Computed values

According to HSE06@PBE, the antifluorite Li2S(110) surface in #225 (t_film = 12.0 Å) has an electron affinity χ of 1.59 eV.
According to PBEsol, the (001) surface of monoclinic CsSnCl3 in P21/c (7.7 Å film) has an electron affinity χ of 2.97 eV. In the lab, CsSnCl3 (Pm-3m) shows an electron affinity of 3.47 eV (film, IPES aligned with DFT DOS).
According to PBEsol+D3(BJ), the (11-20) surface of Rb4SSe in R-3m (8.3 Å film) has an electron affinity χ of 1.87 eV.
According to vdW-DF-cx, the Rb4Au2O(010) surface in #12 (t_film = 10.8 Å) has an electron affinity χ of 1.71 eV.